DFT results

| crystal | space group | method | V/N [Å^3/atom] | experiment |
|---|---|---|---|---|
| barium copper oxide (BaCu6O4) | Pbcn, #60 | r²SCAN+U | 15 | - |
| Ga4OSe4 | Amm2, #38 | DFT-r2SCAN | 24 | - |
| ordered W0.5Mo0.5O3 | Pm, #6 | r²SCAN+rVV10 | 12 | - |
| Gd2Po4O11 | C2/c, #15 | DFT-r2SCAN | 14 | - |
| NdB2C2 | P4/mbm, #127 | DFT-r2SCAN | 11 | volume 10.91 Å³/atom (diffraction) |
| zirconium ruthenium arsenide (Zr4Ru7As6) | Im-3m, #229 | DFT-r2SCAN | 16 | - |
| rhenium ditelluride | P-1, #2 | vdW-DF-cx | 25 | - |
| Pb4Bi3Fe2Cr3O16 | Cm, #8 | r²SCAN+U | 15 | - |
| TlTbTe2 | R-3m | r²SCAN+rVV10 | 34 | - |
| scandium titanium nitride (Sc2Ti2N3) | C2/m, #12 | DFT-r2SCAN | 12 | - |
| Rb2SnCl2F2 | Pnma, #62 | r²SCAN+rVV10 | 26 | - |
| gold titanium tantalum oxide (Au3TiTa3O11) | R-3c, #167 | DFT-r2SCAN | 12 | - |
| Tl2Sb2O(PO4)2 | P21/c | DFT-r2SCAN | 18 | - |
| ordered Sn0.75Ge0.25 | Pmc21, #26 | DFT-r2SCAN | 32 | - |
| yttrium bismuth gold oxide (YBi7Au4O18) | P1, #1 | DFT-r2SCAN | 15 | - |
| Sr2GaGeO6 | Fm-3m | r²SCAN+rVV10 | 11 | - |
| RbAsS2 | C2/c, #15 | r²SCAN+rVV10 | 30 | - |
| Ti3BN | Cmcm, #63 | DFT-r2SCAN | 12 | - |
| yttrium rhodium arsenide (Y4Rh7As6) | Im-3m, #229 | DFT-r2SCAN | 17 | - |
| Ag2Mg5Cd3I12Br6 | P321 | r²SCAN+rVV10 | 31 | - |
| strontium lead telluride (Sr3PbTe4) | Pm-3m, #221 | r²SCAN+rVV10 | 36 | - |
| ZrMoTe2S2 | P-3m1, #164 | rev-vdW-DF2 | 24 | - |
| K3AgWMo3O12 | R-3m | DFT-r2SCAN | 12 | - |
| Hf4Si3AsTe4 | P-42m, #111 | DFT-PBEsol | 22 | - |